Crystal	Symmetry	Case	Method	Remark	Result	observed
Al2As3Ga	P3m1, No. 156	+1.2% biaxial strain parallel to (0001)	PBEsol	-	me* 0.07 mₑ	-
strontium molybdate	I41/amd, No. 141	-	r2SCAN-L	-	me* 1.29 mₑ	-
Co2MnNi9	I4/mmm, No. 139	I4/mmm ordering, 56% unlike pairs	MACE-MPA-0 (machine-learned potential)	-	volume 11 Å³ per atom	-
GeLaTe3	P-31m, No. 162	-	MACE-MPA-0+D3(BJ) (machine-learned potential)	-	bulk modulus 28 GPa	-
AlPuRh	P-62m, No. 189	-	mBEEF	not the ground state	computed Eg 0.0 eV	-
MnO6WZn2	P21/c, No. 14	-	PET-OMat-S (machine-learned potential)	-	ΘD (elastic) 458.0 K	-
Ru6In5Sn	Cmmm	+2% biaxial strain in the (001) plane	r2SCAN	-	maximum first-shell Sn–neighbour separation r_max 2.771 Å; εzz (z normal to the (001) plane) -1.909 %	-
ReS6V2	Cm, No. 8	-	HSE06+D3(BJ)	-	D(E) averaged from about 0.2 eV below to about 0.2 eV above EF 0.305 states/eV per atom	-
C2GaInLu2O2	P3m1, No. 156	-	HLE17	-	me* 0.40 mₑ	-
GeSe2Sn	Pm, No. 6	uniaxial strain ∥ [010]: +1.5%	rev-vdW-DF2	-	volume 26 Å³ per atom	-
Cs2InCrCl6	Fm-3m	-	PET-OMat-S (machine-learned potential)	not the ground state	volume 32 Å³ per atom	-
BiIn4Se3	I4/mmm, No. 139	keeping the In4BiTe3 lattice	HISS	-	computed Eg 0.0 eV	-
IrMoNb2O8	Imm2, No. 44	-	LAK	doubtful: it includes the strain energy of another functional's geometry	formation energy per atom -2.2 eV per atom	-
L12 titanium trialuminide	-	uniaxial strain ∥ [110]: -2%	EAM (force field)	-	softest optical mode frequency at q = 0 (negative if unstable) 225.3 cm^-1	-
CdSe2Te2Zn3	R3m, No. 160	-	SevenNet-0 (machine-learned potential)	-	softest optical mode frequency at q = 0 (negative if unstable) -66.75 cm^-1	-
Ge4Pt4Zr3	Immm, No. 71	-	PET-OMat-S (machine-learned potential)	-	Hill shear modulus 58.66 GPa; E_Hill 157.0 GPa; Poisson's ratio from the Hill-averaged bulk and shear moduli 0.338; longitudinal sound velocity vl (polycrystalline) 4.553 km s⁻¹; S-wave velocity of the polycrystalline material 2.251 km s⁻¹; ΘD (elastic) 289.6 K	-
PrRbS2	R-3m, No. 166	+0.75% biaxial strain parallel to (0001)	PBEsol	doubtful: the cell may not be fully relaxed	c-axis length 22.59 Å; density ρ 4.235 g cm⁻³; average nearest-neighbor distance 2.952 Å; shortest Pr–X distance (X in the first shell) 2.827 Å; maximum first-shell Pr–neighbour separation r_max 2.827 Å; εzz (z normal to the (0001) plane) -0.357 %	unstrained PrRbS2 (R-3m): a = 4.221, c = 22.897 Å
MoNiW2	Fm-3m, No. 225	-	BEEF-vdW	-	softest optical mode frequency at q = 0 (negative if unstable) 114.7 cm^-1	-
carbon dioxide-I	-	uniaxial strain ∥ [110]: +1.5%	rev-vdW-DF2	-	me* 0.72 mₑ	-
Co4PdSi5	P4/m, No. 83	-	SOGGA	-	net magnetic moment μ 0.1 Bohr magnetons per atom	-
BeCd3Se6Zn2	P3m1, No. 156	-	PBEsol	-	directionally averaged hole effective mass (harmonic mean) 0.251 mₑ	-
AgAl3Mn2	P4/mmm, No. 123	-	PBEsol	without LO-TO splitting	highest optical phonon frequency at Γ 347 cm^-1	-
AlNi5	P4/mmm, No. 123	-	PBEsol+SOC	-	D(E) averaged from about 0.2 eV below to about 0.2 eV above EF 1.203 states/eV per atom; maximum spin magnetic moment on a single atom 0.492 μ_B; largest magnitude of the atomic orbital moment μL 0.036 μ_B	-
O7PbPr2Sc2	I4/mmm, No. 139	-	MACE-MPA-0 (machine-learned potential)	-	softest optical mode frequency at q = 0 (negative if unstable) -116.7 cm^-1	-